{"compound": "ordered Ba3Mg0.5Zn0.5Se4", "space_group": "No. 155", "method": "DFT-PBEsol", "hole mass (harmonic mean over directions) [m_e]": 0.531, "shear modulus (Hill average) [GPa]": 20.71, "Young's modulus (Hill average) [GPa]": 52.69, "elastic constant C11 [GPa]": 74.32, "elastic constant C12 [GPa]": 25.54}
{"compound": "kesterite copper zinc germanium sulfide", "system": "+2% biaxial strain in the (100) plane", "method": "hybrid DFT (HSE06)", "lattice constant c [Å]": 10.77, "density [g/cm³]": 4.244, "mean distance to the nearest neighbour [Å]": 2.286, "shortest distance from S to its first shell of neighbours [Å]": 2.249, "longest distance from S to its first shell of neighbours [Å]": 2.358, "strain normal to the (100) plane [%]": -2.325, "experiment": "unstrained Cu2ZnGeS4 (I-4): a = 5.342, c = 10.51 Å (X-ray diffraction); unstrained Cu2ZnGeS4 (orthorhombic, Pmn21): density 4.34 g/cm³"}
{"compound": "calcium peroxide", "space_group": "No. 33", "system": "-2% biaxial strain in the (001) plane", "method": "DFT (r2SCAN)", "lowest optical phonon at the zone centre (negative if imaginary) [cm⁻¹]": 136.9, "mean electronic relative permittivity": 3.240, "long-wavelength refractive index (mean over directions)": 1.800, "experiment": "unstrained CaO2 (tetragonal, I4/mmm): refractive index 1.895 (at 589 nm)"}
{"compound": "lutetium tantalate", "space_group": "No. 119", "method": "DFT (LDA)", "remark": "doubtful: the cell is unstable against strain in DFT", "shear modulus (Hill average) [GPa]": 42.13, "Young's modulus (Hill average) [GPa]": 117.5, "elastic constant C11 [GPa]": 385.3, "elastic constant C12 [GPa]": 107.2, "elastic constant C13 [GPa]": 136.9, "elastic constant C33 [GPa]": 205.8}
{"compound": "GaIn2N4Y", "space_group": "No. 6", "method": "r2SCAN0", "computed band gap [eV]": 2.68}
{"compound": "ordered Sr0.5Ca0.5YAu2Zn2", "space_group": "No. 12", "method": "DFT-PBEsol", "energy of formation [eV/atom]": -0.63}
{"compound": "Ga2AlN2P", "space_group": "P3m1", "method": "LAK", "density of states within about 0.2 eV of the Fermi level [states/eV per atom]": 0.046}
{"compound": "TiRu2Al3", "space_group": "P4/mmm", "system": "on the lattice of TiCo2Al3", "method": "OFR2", "density of states within about 0.2 eV of the Fermi level [states/eV per atom]": 0.749}